Crystal, Space group, System, Method, Remark, Result, experiment
orthorhombic Ti3Nb2N5 (titanium niobium nitride), "Immm, No. 71", "(001) biaxial strain, ε = +1%", DFT (PBEsol), doubtful, energy relative to the unstrained cell 3.333 meV/atom, -
Sr2SnTiO6, P4/mmm, -, vdW-DF-cx, doubtful: it includes the strain energy of another functional's geometry, energy of formation -3.01 eV per atom, -
InSb (indium antimonide), -, "(001) biaxial strain, ε = -1.5%", revTPSS, -, "energy relative to the unstrained cell 3.411 meV/atom; mean in-plane stress, positive in tension -0.877 GPa", -
trigonal ordered MoSSe0.5Te0.5, "P3m1, No. 156", "(0001) biaxial strain, ε = +0.5%", rVV10, -, strain normal to the (0001) plane -0.253 %, -
ScInN2, C2/m, -, DFT (r2SCAN), doubtful: it includes the strain energy of another functional's geometry, energy of formation -1.02 eV per atom, -
tetragonal Li4SrSe2I2, "P4/mmm, No. 123", -, DFT (PBEsol), -, hole mass (harmonic mean over directions) 0.664 m_e; shear modulus (Hill average) 10.58 GPa; Young's modulus (Hill average) 27.75 GPa; elastic constant C11 42.86 GPa; elastic constant C12 19.97 GPa, -
hexagonal HfN (hafnium nitride), "P63/mmc, No. 194", uniaxial [0001] strain of +2.4%, LAK, -, volume 12.0 Å³ per atom, unstrained HfN (Fm-3m): volume 11.53 Å³/atom (diffraction)
orthorhombic K2AgNbS4 (potassium silver niobium sulfide), "Fddd, No. 70", -, revPBE, doubtful, mean electron mass 2.13 electron masses, -
Sc2InN3, P-3m1, -, DFT (PBE), -, lattice constant a 3.247 Å; lattice constant c 7.848 Å; density 5.720 g/cm³; mean distance to the nearest neighbour 2.267 Å; shortest distance from N to its first shell of neighbours 2.248 Å; longest distance from N to its first shell of neighbours 2.331 Å, -
tetragonal BaCu2Se2 (barium copper selenide), "I4/mmm, No. 139", -, GW (G0W0 from PBE), -, theoretical smallest direct gap 0.891 eV, "BaCu2Se2 (Pnma): band gap 1.8 eV (powder, 295 K, diffuse reflectance)"
orthorhombic CsBiSeTe, "Pmm2, No. 25", -, DFT (PBE), doubtful: the gap is so narrow that the bands may be crossed or inverted, theoretical smallest direct gap 0.538 eV, -
trigonal YScInN3 (yttrium scandium indium nitride), "P3m1, No. 156", -, GW (G0W0 from PBE), -, theoretical band gap 2.03 eV, -